Simulation summary

| formula | space group | case | theory | remark | result | experiment |
|---|---|---|---|---|---|---|
| Heusler AlTiCo2 | - | - | HSE06+D3 | - | lattice constant a 5.775 Å | a = 5.848 Å (L2_1) |
| c-boron nitride | - | - | SCAN | - | lattice constant a 3.605 Å | a = 3.62 Å (zincblende, 298 K) |
| 2H-tin disulfide | - | - | PBEsol | - | elastic constant C33 11.2 GPa; elastic constant C44 5.6 GPa; elastic constant C66 45.5 GPa | C33 = 39 GPa (2H (also labelled 1T), trigonal berndtite, single crystal, 295 K, rho*v_L^2 from time-domain Brillouin scattering velocity) |
| rock-salt rubidium iodide | Fm-3m | on the r2SCAN+rVV10 structure | G₀W₀@r2SCAN, plus r2SCAN's shift by spin-orbit coupling | - | computed band gap 6.2 eV | band gap = 5.8 eV |
| vacancy-ordered double perovskite rubidium hexabromostannate | Fm-3m | - | r²SCAN | - | formation energy -1.4 eV/atom | - |
| colquiriite LiCAF | - | - | r2SCAN0 | - | volume 11 Å³/atom | volume = 11.63 Å³/atom (diffraction) |
| cubic barium fluoride | - | - | HSE06 | - | computed band gap 8.7 eV | band gap = 10.5 eV |
| hexagonal Na3Sb | P63/mmc | - | r2SCAN+rVV10 | - | formation energy -0.6 eV/atom | formation enthalpy = -47.2 kcal/mol (Na3Bi type, 298 K) |
| ZnCs2Ge3S8 | P21/c | - | vdW-DF3-opt2 | it relaxed far from the starting structure | lattice constant a 7.253 Å; lattice constant b 16.999 Å; lattice constant c 14.861 Å; cell angle β 125.03 degrees | - |
| Ta3N5 | Cmcm | on the r2SCAN structure | G₀W₀@PBE | - | computed least direct gap 2.31 eV | - |
| Li2B4O7 (lithium tetraborate) | I41cd | - | rev-vdW-DF2 | - | bulk modulus 40 GPa | - |
| hcp technetium | P63/mmc | - | r2SCAN0 | - | isotropic shear modulus 135 GPa; isotropic Young's modulus 359 GPa; isotropic Poisson's ratio 0.332; elastic constant C11 607 GPa; elastic constant C12 261 GPa; elastic constant C13 209 GPa | shear modulus = 122 GPa (hcp, polycrystal, 298 K), Young's modulus = 322 GPa (hcp), Poisson's ratio = 0.309 (hcp, polycrystal, 298 K) |
| VCuRb2S4 | Fddd | - | HSE06 | - | volume 28 Å³/atom | volume = 26.55 Å³/atom (293 K, diffraction) |
| Ca2Ge | Pnma | - | r²SCAN | - | volume 28 Å³/atom | Ca2Ge (P63mc): volume = 31.39 Å³/atom (diffraction) |
| rock-salt NbC | Fm-3m | - | PBEsol | - | formation energy -0.6 eV/atom | formation enthalpy = -33 kcal/mol (NaCl type, 298 K) |
| OsCa3LiO6 | R-3c | - | RPBE | - | longitudinal speed of sound 5.61 km/s; transverse speed of sound 3.17 km/s; Debye temperature 445 K | - |
| gamma-TiAl | P4/mmm | - | LDA | - | isotropic shear modulus 71.6 GPa; isotropic Young's modulus 181 GPa; isotropic Poisson's ratio 0.264; elastic constant C11 217 GPa; elastic constant C12 68.7 GPa; elastic constant C13 100 GPa | TiAl (γ, P4/mmm): shear modulus = 75.7 GPa (298 K), Young's modulus = 175 GPa, Poisson's ratio = 0.238 |
| kagome-staircase nickel orthovanadate | - | - | HSEsol | - | computed band gap 3.9 eV | band gap = 2.35 eV (Kagome staircase, commensurate antiferromagnetic state, single crystal, 1.6 K, optical absorption) |
| hexagonal magnesium diboride | - | - | vdW-DF3-opt2 | - | formation energy -0.2 eV/atom | formation enthalpy = -55.66 kJ/mol (calorimetry) |
| K2CaC2O6 | R-3m | - | PBEsol | - | formation energy -2.1 eV/atom | - |
| K2Mn(SO4)2·2H2O | P-1 | - | PBEsol | - | volume 12 Å³/atom | volume = 11.94 Å³/atom (diffraction) |
| orthorhombic perovskite sodium manganese trifluoride | - | - | LDA | - | elastic constant C33 103 GPa; elastic constant C44 20.3 GPa; elastic constant C66 27.8 GPa | - |
| TiAl3-type Pt3V | - | - | r2SCAN0 | - | lattice constant a 3.888 Å; lattice constant c 7.859 Å | a = 3.86 Å (TiAl3 type (DO22)) |
| chalcopyrite silver gallium sulfide | I-42d | - | LAK | - | bulk modulus 64 GPa | bulk modulus = 66.8 GPa |
| ErFeO3 | Pnma | - | revPBE | 4f moments left out | spin moment of Fe 3.58 μB | ordered moment = 4.6 μB (orthorhombic perovskite, for Fe, neutron diffraction) |
| parawollastonite-type cadmium metasilicate | - | - | PBE+D3 | - | lattice constant a 7.003 Å; lattice constant b 7.320 Å; lattice constant c 15.157 Å; cell angle β 94.87 degrees | a = 6.946, b = 7.256, c = 15.07 Å (on the paper's own axes) |
| tetragonal strontium tungstate | - | on the r2SCAN structure | r2SCAN0 | - | computed band gap 7.2 eV | - |
| TiOBr | Pmmn | - | r2SCAN+rVV10 | - | cohesive energy 5.50 eV per atom | - |
| zinc-blende AlP | F-43m | - | revPBE | - | volume 21 Å³/atom | - |
| fcc Ca | Fm-3m | - | HSE06 | - | isotropic shear modulus 9.87 GPa; isotropic Young's modulus 24.8 GPa; isotropic Poisson's ratio 0.257; elastic constant C11 22.6 GPa; elastic constant C12 14.2 GPa; elastic constant C13 14.2 GPa | shear modulus = 7.9 GPa, Young's modulus = 19.61 GPa (sublimed calcium, Martens mirror extensometer), Poisson's ratio = 0.31 (348 K), C11 = 27.8 GPa (inelastic neutron scattering), C12 = 16 GPa (single crystal) |
| stibnite Sb2S3 | Pnma | - | PBE | - | bulk modulus 16 GPa | bulk modulus = 26.9 GPa (pressure-volume equation of state) |
| L12 Mn3Ir | Pm-3m | - | revTPSS | - | lattice constant a 3.650 Å | a = 3.78 Å (L12 (AuCu3 type)) |